First-principles data

Ba₃Fe₂O₆ (Imm2, no. 44) was studied in r2SCAN meta-GGA, where its highest magnetic moment on any atom equals 3.67 Bohr magnetons, its magnetization equals 0.00 T and its E(lowest non-FM order) − E(FM) equals -49 meV per magnetic atom.
Within r2SCAN+U, CsK₂FeF₆ (F-43m, no. 216) (remark: the magnetic order is undecided) is found to have a highest magnetic moment on any atom of 4.09 Bohr magnetons, a magnetization of 0.33 T and an E(lowest non-FM order) − E(FM) of 0.0 meV per magnetic atom.
Within GGA-PBE, LiFeCoGe (F-43m) is found to have a highest magnetic moment on any atom of 2.80 Bohr magnetons, a magnetization of 0.97 T, a Fermi-level spin polarization magnitude of 2 % and an E(lowest non-FM order) − E(FM) of 96 meV per magnetic atom.
LiGaTc₂O₆ (R3, no. 146) was studied in r2SCAN+rVV10, where its highest magnetic moment on any atom equals 1.60 Bohr magnetons, its magnetization equals 0.00 T and its E(lowest non-FM order) − E(FM) equals -129 meV per magnetic atom.
Mn₃Fe₃BAs₂ (P-62m, no. 189) was studied in r2SCAN meta-GGA, where its highest magnetic moment on any atom equals 3.07 Bohr magnetons, its magnetization equals 1.63 T, its Fermi-level spin polarization magnitude equals 1 % and its E(lowest non-FM order) − E(FM) equals 29 meV per magnetic atom.
K₂Ca₂CuO₂(CO₃)₂ (Fmmm, no. 69) was studied in r2SCAN meta-GGA, where its highest magnetic moment on any atom equals 0.50 Bohr magnetons, its magnetization equals 0.00 T and its E(lowest non-FM order) − E(FM) equals -66 meV per magnetic atom.
Within r2SCAN meta-GGA, Na₃GdO₃ (Pmmm, no. 47) is found to have a highest magnetic moment on any atom of 6.86 Bohr magnetons, a magnetization of 0.00 T and an E(lowest non-FM order) − E(FM) of -2 meV per magnetic atom.
Experiment gives AgNiO2 (2H delafossite, charge-ordered tripled cell, P6322) an ordered moment of 1.552 μB (for Ni, 4 K, neutron powder diffraction). AgNiO₂ (silver nickelate) (R-3m, no. 166) was studied in r2SCAN+U, where its highest magnetic moment on any atom equals 1.52 Bohr magnetons, its magnetization equals 0.25 T, its Fermi-level spin polarization magnitude equals 100 % and its E(lowest non-FM order) − E(FM) equals 33 meV per magnetic atom.
In the lab, CuBr2 (C2/m) shows an ordered moment of 0.39 μB (for Cu, 1.8 K, neutron powder diffraction). CuBr₂ (copper(II) bromide) (C2/m, no. 12) was studied in r2SCAN+D4, where its highest magnetic moment on any atom equals 0.47 Bohr magnetons, its magnetization equals 0.00 T and its E(lowest non-FM order) − E(FM) equals -32 meV per magnetic atom.
LaRh3B (Pm-3m) was studied in r2SCAN meta-GGA, where its highest magnetic moment on any atom equals 0.20 Bohr magnetons, its magnetization equals 0.08 T, its Fermi-level spin polarization magnitude equals 30 % and its E(lowest non-FM order) − E(FM) equals 3 meV per magnetic atom.
Within GGA-PBE, Co2Si (Pnma) is found to have a highest magnetic moment on any atom of 0.43 Bohr magnetons, a magnetization of 0.22 T, a Fermi-level spin polarization magnitude of 4 % and an E(lowest non-FM order) − E(FM) of 5 meV per magnetic atom.
Ni₄FeO₅ (C2/m, no. 12) was studied in r2SCAN+U, where its highest magnetic moment on any atom equals 3.42 Bohr magnetons, its magnetization equals 0.00 T and its E(lowest non-FM order) − E(FM) equals -96 meV per magnetic atom.
Within r2SCAN+rVV10, NaMn₂AgBi₂ (P4mm, no. 99) is found to have a highest magnetic moment on any atom of 4.17 Bohr magnetons, a magnetization of 0.00 T, a Fermi-level spin polarization magnitude of 0.0 % and an E(lowest non-FM order) − E(FM) of -148.7 meV per magnetic atom.
Within r2SCAN meta-GGA, K₃Na₃TcAs₃O (P6₃mc, no. 186) is found to have a highest magnetic moment on any atom of 0.82 Bohr magnetons, a magnetization of 0.08 T and an E(lowest non-FM order) − E(FM) of 1.7 meV per magnetic atom.
In experiments on CrVO4 (Cmcm), the ordered moment is 2.1 μB (for Cr, 4.2 K). Within r2SCAN+U, CrVO₄ (chromium vanadate) (P2/c, no. 13) is found to have a highest magnetic moment on any atom of 2.34 Bohr magnetons, a magnetization of 0.00 T and an E(lowest non-FM order) − E(FM) of -3.5 meV per magnetic atom.
ZrTiGe (I4/mmm, no. 139) was studied in r2SCAN meta-GGA, where its highest magnetic moment on any atom equals 0.76 Bohr magnetons, its magnetization equals 0.00 T, its Fermi-level spin polarization magnitude equals 0.0 % and its E(lowest non-FM order) − E(FM) equals -9 meV per magnetic atom.
Na₃Mn₂Sb₃O₁₂ (P1, no. 1) was studied in r2SCAN+U, where its highest magnetic moment on any atom equals 4.26 Bohr magnetons, its magnetization equals 0.00 T and its E(lowest non-FM order) − E(FM) equals -3 meV per magnetic atom.
Rb₂AgFeCl₆ (R-3m, no. 166) was studied in r2SCAN+U+rVV10, where its highest magnetic moment on any atom equals 4.07 Bohr magnetons, its magnetization equals 0.00 T and its E(lowest non-FM order) − E(FM) equals -20 meV per magnetic atom.
Lu2OCl (P-3m1) was studied in r2SCAN+rVV10, where its highest magnetic moment on any atom equals 0.20 Bohr magnetons, its magnetization equals 0.00 T and its E(lowest non-FM order) − E(FM) equals -3.7 meV per magnetic atom.
MgMnP₂O₆ (P312, no. 149) was studied in r2SCAN+U, where its highest magnetic moment on any atom equals 4.27 Bohr magnetons, its magnetization equals 0.00 T and its E(lowest non-FM order) − E(FM) equals -2 meV per magnetic atom.
Measurements on Ca2CrSbO6 (P21/c) find an ordered moment of 2.6 μB (for Cr, low-temperature neutron powder diffraction) and a saturation moment per atom of 0.236 μB (powder, 5 K, magnetometry). Within GGA-PBE, Ca₂CrSbO₆ (P2₁/c, no. 14) is found to have a highest magnetic moment on any atom of 2.37 Bohr magnetons, a magnetization of 0.30 T and an E(lowest non-FM order) − E(FM) of 5 meV per magnetic atom.
Within r2SCAN+U, MnCrF4 (P-1) (remark: the magnetic order is undecided) is found to have a highest magnetic moment on any atom of 4.21 Bohr magnetons, a magnetization of 0.60 T and an E(lowest non-FM order) − E(FM) of -5 meV per magnetic atom.
Within GGA-PBE, Cs₅Ag₂F₈ (Immm, no. 71) is found to have a highest magnetic moment on any atom of 0.52 Bohr magnetons, a magnetization of 0.03 T and an E(lowest non-FM order) − E(FM) of 0.0 meV per magnetic atom.
Within PBE+U, MnV₂O₆ (manganese metavanadate) (C2/m, no. 12) (remark: the magnetic order is undecided) is found to have a highest magnetic moment on any atom of 4.17 Bohr magnetons, a magnetization of 0.46 T and an E(lowest non-FM order) − E(FM) of 0.0 meV per magnetic atom.